Simulation summary

At the r²SCAN+rVV10 level, ZnBeTe2 in Pmn21 (at 300 K) shows a phonon thermal conductivity of 18 W/(m K), a monoisotopic lattice thermal conductivity of 19 W/(m K), a lattice contribution to the thermal conductivity with 100 nm grains of 6.7 W/(m K), a phonon thermal diffusivity of 12 mm²/s, an isochoric heat capacity per unit volume of 1.49 MJ/(m³ K) and an anharmonic linewidth/frequency (heat-capacity-weighted, %) of 0.62. At the r²SCAN+rVV10 level, chalcopyrite ZnGeSb2 (T = 300 K) shows a phonon thermal conductivity of 17 W/(m K), a monoisotopic lattice thermal conductivity of 17 W/(m K), a lattice contribution to the thermal conductivity with 100 nm grains of 6.3 W/(m K), a phonon thermal diffusivity of 12 mm²/s, an isochoric heat capacity per unit volume of 1.41 MJ/(m³ K) and an anharmonic linewidth/frequency (heat-capacity-weighted, %) of 0.63. According to DFT-r2SCAN, rhombohedral Ho3ScO6 in R-3 (T = 600 K) has a phonon thermal conductivity along the a axis of 6.0 W/(m K), a lattice thermal conductivity κl in the b direction of 6.0 W/(m K) and a κL along c of 5.3 W/(m K). According to DFT-r2SCAN, calcium metagermanate garnet (T = 300 K) has a phonon thermal conductivity along the a axis of 4.8 W/(m K), a lattice thermal conductivity κl in the b direction of 4.8 W/(m K) and a κL along c of 4.7 W/(m K). At the DFT-r2SCAN level, GdMoO4Cl in C2/m (at 300 K) shows a phonon thermal conductivity along the a axis of 1.8 W/(m K), a lattice thermal conductivity κl in the b direction of 1.7 W/(m K) and a κL along c of 2.0 W/(m K). At the DFT-r2SCAN level, AcOBr in P4/nmm (at 600 K) shows a phonon thermal conductivity along the a axis of 3.1 W/(m K), a lattice thermal conductivity κl in the b direction of 3.1 W/(m K) and a κL along c of 0.75 W/(m K). According to DFT-r2SCAN, monoclinic neodymium orthotantalate (NdTaO4) in C2/c (T = 300 K) has a phonon thermal conductivity along the a axis of 4.8 W/(m K), a lattice thermal conductivity κl in the b direction of 3.5 W/(m K) and a κL along c of 5.2 W/(m K). According to DFT-r2SCAN, monoclinic hafnium(IV) oxide in P21/c (T = 600 K) has a phonon thermal conductivity along the a axis of 5.9 W/(m K), a lattice thermal conductivity κl in the b direction of 6.7 W/(m K) and a κL along c of 5.2 W/(m K). At the DFT-r2SCAN level, cubic SnGe7 in P-43m (T = 300 K) shows a phonon thermal conductivity of 36 W/(m K), a monoisotopic lattice thermal conductivity of 39 W/(m K), a lattice contribution to the thermal conductivity with 100 nm grains of 12 W/(m K), a phonon thermal diffusivity of 22 mm²/s, an isochoric heat capacity per unit volume of 1.59 MJ/(m³ K) and an anharmonic linewidth/frequency (heat-capacity-weighted, %) of 0.47. Experimentally, Ge0.875Sn0.125 (alloy, Fd-3m) has a thermal conductivity of 5.2 W/(m K) (film, 700 nm, 295 K, Raman thermometry). According to r²SCAN+rVV10, monoclinic Sr6TeSe3S2 in C2/m (T = 300 K) has a phonon thermal conductivity of 5.0 W/(m K), a monoisotopic lattice thermal conductivity of 5.1 W/(m K), a lattice contribution to the thermal conductivity with 100 nm grains of 3.2 W/(m K), a phonon thermal diffusivity of 3.8 mm²/s, an isochoric heat capacity per unit volume of 1.31 MJ/(m³ K) and an anharmonic linewidth/frequency (heat-capacity-weighted, %) of 1.3. According to r²SCAN+U, trigonal BaNiTeO6 in P312 (T = 300 K) has a phonon thermal conductivity of 9.0 W/(m K), a monoisotopic lattice thermal conductivity of 9.2 W/(m K), a lattice contribution to the thermal conductivity with 100 nm grains of 6.4 W/(m K), a phonon thermal diffusivity of 4.3 mm²/s, an isochoric heat capacity per unit volume of 2.11 MJ/(m³ K) and an anharmonic linewidth/frequency (heat-capacity-weighted, %) of 0.77. At the DFT-r2SCAN level, orthorhombic iron diarsenide (FeAs2) in Pnnm (T = 600 K) shows a phonon thermal conductivity of 17 W/(m K), a monoisotopic lattice thermal conductivity of 17 W/(m K), a lattice contribution to the thermal conductivity with 100 nm grains of 13 W/(m K), a phonon thermal diffusivity of 6.5 mm²/s, an isochoric heat capacity per unit volume of 2.69 MJ/(m³ K) and an anharmonic linewidth/frequency (heat-capacity-weighted, %) of 0.69. At the DFT-r2SCAN level, CaMg2F6 in C2/m (at 600 K) shows a phonon thermal conductivity along the a axis of 2.4 W/(m K), a lattice thermal conductivity κl in the b direction of 3.5 W/(m K) and a κL along c of 2.4 W/(m K). At the DFT-r2SCAN level, monoclinic CaZnP in C2/m (T = 300 K) shows a phonon thermal conductivity of 5.1 W/(m K), a monoisotopic lattice thermal conductivity of 5.2 W/(m K), a lattice contribution to the thermal conductivity with 100 nm grains of 3.4 W/(m K), a phonon thermal diffusivity of 2.8 mm²/s, an isochoric heat capacity per unit volume of 1.82 MJ/(m³ K) and an anharmonic linewidth/frequency (heat-capacity-weighted, %) of 1.8. According to DFT-r2SCAN, rhombohedral MgPt(BO3)2 in R-3 (T = 300 K) has a phonon thermal conductivity of 27 W/(m K), a monoisotopic lattice thermal conductivity of 27 W/(m K), a lattice contribution to the thermal conductivity with 100 nm grains of 14 W/(m K), a phonon thermal diffusivity of 9.9 mm²/s, an isochoric heat capacity per unit volume of 2.69 MJ/(m³ K) and an anharmonic linewidth/frequency (heat-capacity-weighted, %) of 0.55. At the r²SCAN+rVV10 level, rhombohedral TaNSe in R-3m (T = 300 K) shows a phonon thermal conductivity of 23 W/(m K), a monoisotopic lattice thermal conductivity of 24 W/(m K), a lattice contribution to the thermal conductivity with 100 nm grains of 12 W/(m K), a phonon thermal diffusivity of 11 mm²/s, an isochoric heat capacity per unit volume of 2.06 MJ/(m³ K) and an anharmonic linewidth/frequency (heat-capacity-weighted, %) of 0.59. According to r²SCAN+rVV10, rhombohedral BiInTe2 in R3m (T = 300 K) has a phonon thermal conductivity of 0.58 W/(m K), a monoisotopic lattice thermal conductivity of 0.58 W/(m K), a lattice contribution to the thermal conductivity with 100 nm grains of 0.52 W/(m K), a phonon thermal diffusivity of 0.48 mm²/s, an isochoric heat capacity per unit volume of 1.20 MJ/(m³ K) and an anharmonic linewidth/frequency (heat-capacity-weighted, %) of 4.7. At the DFT-r2SCAN level, orthorhombic LiMg2ReN4 in Pmn21 (T = 600 K) shows a phonon thermal conductivity of 7.2 W/(m K), a monoisotopic lattice thermal conductivity of 7.2 W/(m K), a lattice contribution to the thermal conductivity with 100 nm grains of 5.1 W/(m K), a phonon thermal diffusivity of 2.4 mm²/s, an isochoric heat capacity per unit volume of 2.95 MJ/(m³ K) and an anharmonic linewidth/frequency (heat-capacity-weighted, %) of 2.9. At the r²SCAN+rVV10 level, tetragonal Cd2SeS in P-4m2 (T = 300 K) shows a phonon thermal conductivity along the a axis of 6.9 W/(m K), a lattice thermal conductivity κl in the b direction of 6.9 W/(m K) and a κL along c of 6.7 W/(m K). According to DFT-r2SCAN, tetragonal Zn3MnSe4 in I-42m (T = 300 K) has a phonon thermal conductivity of 13 W/(m K), a monoisotopic lattice thermal conductivity of 13 W/(m K), a lattice contribution to the thermal conductivity with 100 nm grains of 5.7 W/(m K), a phonon thermal diffusivity of 7.7 mm²/s, an isochoric heat capacity per unit volume of 1.68 MJ/(m³ K) and an anharmonic linewidth/frequency (heat-capacity-weighted, %) of 1.1. At the r²SCAN+U level, Y2CoGeO6 in P21/c (at 300 K) shows a phonon thermal conductivity along the a axis of 6.2 W/(m K), a lattice thermal conductivity κl in the b direction of 6.5 W/(m K) and a κL along c of 6.2 W/(m K). At the r²SCAN+rVV10 level, rhombohedral CrHf3Se8 in R-3m (T = 300 K) (remark: metallic, and in good metals electrons carry most of the heat; the lattice part leaves out scattering by electrons, so may be too high) shows a phonon thermal conductivity of 5.4 W/(m K), a monoisotopic lattice thermal conductivity of 5.5 W/(m K), a lattice contribution to the thermal conductivity with 100 nm grains of 3.0 W/(m K), a phonon thermal diffusivity of 3.4 mm²/s, an isochoric heat capacity per unit volume of 1.61 MJ/(m³ K) and an anharmonic linewidth/frequency (heat-capacity-weighted, %) of 1.3. At the DFT-r2SCAN level, alpha-gadolinium(III) sulfide (T = 300 K) shows a phonon thermal conductivity of 2.5 W/(m K), a monoisotopic lattice thermal conductivity of 2.5 W/(m K), a lattice contribution to the thermal conductivity with 100 nm grains of 1.9 W/(m K), a phonon thermal diffusivity of 1.4 mm²/s, an isochoric heat capacity per unit volume of 1.73 MJ/(m³ K) and an anharmonic linewidth/frequency (heat-capacity-weighted, %) of 2.2. At the DFT-r2SCAN level, cubic Ca6GeO8 in Fm-3m (T = 300 K) shows a phonon thermal conductivity of 8.7 W/(m K), a monoisotopic lattice thermal conductivity of 8.8 W/(m K), a lattice contribution to the thermal conductivity with 100 nm grains of 5.3 W/(m K), a phonon thermal diffusivity of 3.6 mm²/s, an isochoric heat capacity per unit volume of 2.43 MJ/(m³ K) and an anharmonic linewidth/frequency (heat-capacity-weighted, %) of 1.9.